r2SCAN+U gives NaMnCl₄ (space group R3̄, #148) a ρ of 2.39 g cm⁻³.

r2SCAN predicts that Cu₂CoO₃ (space group Pmmn, #59) has a net magnetization of 0.00 μB per atom.

PBE predicts that Ca₂OsH₆ (space group Fm3̄m, #225) has an E_form of -0.60 eV per atom.

r2SCAN+rVV10 predicts that C₅Cl₅ (space group Cm, #8) has a volume per atom of 19.4 A^3/atom.

HSE06 gives RbRh(SO4)2 (space group C2/m) a computed lowest direct bandgap of 3.47 eV.

r2SCAN gives Li₃CaMg₂N₃ (space group P6₃/mmc, #194) an E_form of -0.72 eV per atom.

PBE predicts that KCuHfS3 (space group Cmcm) has a volume per atom of 21.9 A^3/atom.

r2SCAN+U predicts that NaGdTiGeO₆ (space group P1̄, #2) has a largest local moment of 6.87 μB, a saturation magnetisation μ_0M_s of 0.00 T and an energy advantage of parallel spin alignment over the best alternative arrangement of -1 meV per magnetic atom.

r2SCAN+rVV10 gives RbAgPdF₆ (space group F4̄3m, #216) an E_form of -1.89 eV per atom.

r2SCAN gives Ga₂Te₅ (space group I4/m, #87) a shear modulus G of 18 GPa and a Young's modulus of 40 GPa.

r2SCAN gives K₃AlZrBr₁₀ (space group R3m, #160) a volume per atom of 41.7 A^3/atom.

r2SCAN+U+rVV10 gives MnHfF₆ (space group Fm3̄m, #225) a ρ of 4.18 g cm⁻³ and a signed distance to the hull of all other phases (positive above) of 35 meV atom⁻¹. Experiment gives MnHfF6 (Fm-3m) a density of 4.25 g/cm³ (X-ray density, X-ray powder diffraction).

r2SCAN predicts that Bi₂ThO₃Se₂ (space group P4/nmm, #129) has a signed distance to the hull of all other phases (positive above) of 34 meV atom⁻¹.

r2SCAN linear response, Monte Carlo gives NaV₂HSe₂ (space group C2/m, #12) (transition: Néel) a linear-response Néel temperature T_N of 788 K.

r2SCAN predicts that Ti3Mo2Os3 (space group R3m) has an E_form of -0.53 eV per atom.

r2SCAN gives CaLaTi2O6 (space group R32) a computed band gap of 0.00 eV.

rev-vdW-DF2 gives LuThTeBr5 (space group Pm) a volume per atom of 30.8 A^3/atom.

r2SCAN+rVV10 predicts that anti-PbO-type CoSe has a largest local moment of 1.59 μB, a saturation magnetisation μ_0M_s of 0.00 T, a modulus of the electron spin polarization P(E_F) of 0.0 % and an energy advantage of parallel spin alignment over the best alternative arrangement of -54 meV per magnetic atom.

PBE predicts that CaGe₂F₆ (space group Pmn2₁, #31) has a volume per atom of 23.7 A^3/atom.

r2SCAN+rVV10, at 300 K with vibrations predicts that orthorhombic PdSe₂ (space group Pbca, #61) has a r2SCAN volume at 300 K including vibrational effects of 21.84 A^3/atom. Experimentally, it has a volume of 21.20 Å³/atom (diffraction).

r2SCAN gives CuAu-ordered Ga₂SbAs a volume per atom of 25.7 A^3/atom.

r2SCAN gives Ca2CdP2 (space group Cmc21) an E_form of -1.09 eV per atom.

r2SCAN gives ZrReP (space group Pnma, #62) a volume per atom of 15.7 A^3/atom.

PBEsol predicts that half-Heusler ScPtSb (compare: mixture) has a volume V from the PBE functional revised for solids (PBEsol) of 20.95 A^3/atom and an E_f (PBEsol) of -1.190 eV per atom.